DFT results

DFT-PBE run on Al3BAs4 (space group P-43m) finished: mean atomic volume = 21.0 A^3/atom
DFT (LDA) run on strontium titanate (SrTiO₃) (space group R3m) (remark: doubtful) finished: mean atomic volume = 11.5 A^3/atom; vs experiment: SrTiO3 (Pm-3m): volume = 11.91 Å³/atom (diffraction)
DFT-PBEsol run on LaYMn2O6 (space group P-3m1) finished: mean atomic volume = 13.1 A^3/atom
CHGNet 0.3.0+D3(BJ) (machine-learned potential) run on MoS₂Se₂W (space group R3m) finished: mean atomic volume = 18.6 A^3/atom
MACE-MPA-0 (machine-learned potential) run on LaLuAl2O6 (space group I-42m), +1% uniaxial strain along [110] finished: mean atomic volume = 10.6 A^3/atom
DFT (LDA) run on MoS₈TaW₂ (space group Pmm2), uniaxially strained by -3% along [100] finished: mean atomic volume = 16.7 A^3/atom
rev-vdW-DF2 run on HfSSe (space group C2/m), P = 3 GPa finished: mean atomic volume = 22.1 A^3/atom
PBE+D3(BJ) run on W3MoS2Se6 (space group P3m1), -2.4% uniaxial strain along [11-20] finished: mean atomic volume = 18.8 A^3/atom
DFT-r2SCAN run on HfMoN₂ (space group P3m1) finished: mean atomic volume = 10.9 A^3/atom
MACE-MPA-0+D3(BJ) (machine-learned potential) run on O₂SnZn (space group P4mm) finished: mean atomic volume = 16.5 A^3/atom
DFT-PBEsol run on zincblende cadmium telluride (space group F4̄3m) finished: mean atomic volume = 34.2 A^3/atom; vs experiment: volume = 34.01 Å³/atom (diffraction)
PBEsol+D3(BJ) run on In₂PSb (space group P4̄m2) finished: mean atomic volume = 28.7 A^3/atom
DFT-PBE run on AgMo₆S₈ Chevrel phase finished: mean atomic volume = 18.5 A^3/atom
DFT-r2SCAN run on CoNiSi₂ (space group Pmc2₁), P = 12 GPa finished: mean atomic volume = 11.0 A^3/atom
DFT-PBE run on Ga4AsP3 (space group P-43m) finished: mean atomic volume = 21.5 A^3/atom
DFT-PBEsol run on AuCdCuLa (space group F4̄3m), P = 6 GPa finished: mean atomic volume = 19.8 A^3/atom
PBE+D3(BJ) run on Mo₃ReS₈ (space group Imm2), P = 1 GPa finished: mean atomic volume = 16.8 A^3/atom
DFT (LDA) run on AlGaSe₄Zn (space group I4̄), P = 2 GPa finished: mean atomic volume = 22.0 A^3/atom
DFT-PBEsol run on Ge₂SiSn (space group P4̄m2) finished: mean atomic volume = 24.6 A^3/atom
DFT-PBEsol run on As₄MoNb (space group Cm) finished: mean atomic volume = 17.5 A^3/atom
PET-OMat-S (machine-learned potential) run on Al₂CoNi₂Ti (space group Amm2), P = 8 GPa finished: mean atomic volume = 12.1 A^3/atom
DFT-PBEsol run on CuGaSSe (space group P3m1) finished: mean atomic volume = 20.2 A^3/atom
PET-OMat-S (machine-learned potential) run on GeO₈Si₃ (space group Pmmm) finished: mean atomic volume = 8.5 A^3/atom
DFT-PBE run on TaO2H (space group P42/mmc), at 4.5 GPa finished: mean atomic volume = 14.1 A^3/atom